DFT results

- Ga4Ca (No. 12): r2SCAN unscreened plasma frequency 3.3 eV, rms Fermi velocity 0.74 ×10⁶ m/s, electronic density of states N(EF) for both spin directions 0.15 per eV per atom, λep 0.37, λtr 0.35, energy below which phonons contribute 50% of the transport coupling constant λtr 9.5 meV
- TaGe (No. 198): PBEsol + SOC unscreened plasma frequency 4.0 eV, rms Fermi velocity 0.55 ×10⁶ m/s, ħω_ln 15 meV, root-mean-square phonon energy ħω_2 weighted by electron–phonon coupling 18 meV, product λ⟨ω²⟩ of electron-phonon coupling strength and mean-square phonon energy 100 meV², phonon energy ħω where cumulative λ(ω) reaches λ/2 15 meV
- Nb2CTeS (No. 156): PBEsol + SOC ωp (E ∥ a) 1.8 eV, plasma energy along the c axis 0.80 eV
- RhLaSi2 (No. 63): r2SCAN unscreened plasma frequency 4.6 eV, rms Fermi velocity 0.59 ×10⁶ m/s, ħω_ln 16 meV, root-mean-square phonon energy ħω_2 weighted by electron–phonon coupling 21 meV, product λ⟨ω²⟩ of electron-phonon coupling strength and mean-square phonon energy 310 meV², phonon energy ħω where cumulative λ(ω) reaches λ/2 14 meV
- Cu3Al (P63/mmc): r2SCAN unscreened plasma frequency 8.2 eV, rms Fermi velocity 1.01 ×10⁶ m/s, ħω_ln 18 meV, root-mean-square phonon energy ħω_2 weighted by electron–phonon coupling 23 meV, product λ⟨ω²⟩ of electron-phonon coupling strength and mean-square phonon energy 140 meV², phonon energy ħω where cumulative λ(ω) reaches λ/2 18 meV
- Al3Ta5C (No. 193): PBEsol + SOC unscreened plasma frequency 2.3 eV, rms Fermi velocity 0.29 ×10⁶ m/s, ħω_ln 17 meV, root-mean-square phonon energy ħω_2 weighted by electron–phonon coupling 26 meV, product λ⟨ω²⟩ of electron-phonon coupling strength and mean-square phonon energy 230 meV², phonon energy ħω where cumulative λ(ω) reaches λ/2 14 meV
- Hf6GaBi2 (P-62m): r2SCAN unscreened plasma frequency 1.8 eV, rms Fermi velocity 0.30 ×10⁶ m/s, electronic density of states N(EF) for both spin directions 0.31 per eV per atom, λep 0.17, λtr 0.17, energy below which phonons contribute 50% of the transport coupling constant λtr 13 meV
- C15 CaAl2 (Fd-3m): r2SCAN unscreened plasma frequency 6.0 eV, rms Fermi velocity 0.85 ×10⁶ m/s, ħω_ln 25 meV, root-mean-square phonon energy ħω_2 weighted by electron–phonon coupling 26 meV, product λ⟨ω²⟩ of electron-phonon coupling strength and mean-square phonon energy 230 meV², phonon energy ħω where cumulative λ(ω) reaches λ/2 26 meV
- scandium monoxide (No. 59): r2SCAN unscreened plasma frequency 2.3 eV, rms Fermi velocity 0.37 ×10⁶ m/s, ħω_ln 33 meV, root-mean-square phonon energy ħω_2 weighted by electron–phonon coupling 40 meV, product λ⟨ω²⟩ of electron-phonon coupling strength and mean-square phonon energy 330 meV², phonon energy ħω where cumulative λ(ω) reaches λ/2 34 meV
- ScCu2Al (Fm-3m): r2SCAN unscreened plasma frequency 5.2 eV, rms Fermi velocity 0.64 ×10⁶ m/s, electronic density of states N(EF) for both spin directions 0.36 per eV per atom, λep 0.30, λtr 0.32, energy below which phonons contribute 50% of the transport coupling constant λtr 13 meV
- InNiEr (No. 189): r2SCAN unscreened plasma frequency 3.8 eV, rms Fermi velocity 0.37 ×10⁶ m/s, electronic density of states N(EF) for both spin directions 0.82 per eV per atom, λep 0.55, λtr 0.54, energy below which phonons contribute 50% of the transport coupling constant λtr 11 meV
- Ti5P3 (Pnma): PBEsol ωp (E ∥ a) 1.6 eV, plasma energy ħω_p in the b direction 2.0 eV, plasma energy along the c axis 1.8 eV
- InPd3 (No. 221): r2SCAN unscreened plasma frequency 5.4 eV, rms Fermi velocity 0.49 ×10⁶ m/s, electronic density of states N(EF) for both spin directions 0.74 per eV per atom, λep 0.25, λtr 0.25, energy below which phonons contribute 50% of the transport coupling constant λtr 13 meV
- RuZr6Te2 (No. 189): r2SCAN unscreened plasma frequency 3.5 eV, rms Fermi velocity 0.40 ×10⁶ m/s, electronic density of states N(EF) for both spin directions 0.65 per eV per atom, λep 0.61, λtr 0.71, energy below which phonons contribute 50% of the transport coupling constant λtr 13 meV
- yttrium nickel borocarbide (No. 139): r2SCAN unscreened plasma frequency 4.8 eV, rms Fermi velocity 0.38 ×10⁶ m/s, electronic density of states N(EF) for both spin directions 0.64 per eV per atom, λep 0.75, λtr 0.88, energy below which phonons contribute 50% of the transport coupling constant λtr 22 meV [observed: plasma energy = 4.25 eV (reflectance and EELS)]
- Zr5Te4 (No. 87): r2SCAN ωp (E ∥ a) 2.5 eV, plasma energy along the c axis 2.4 eV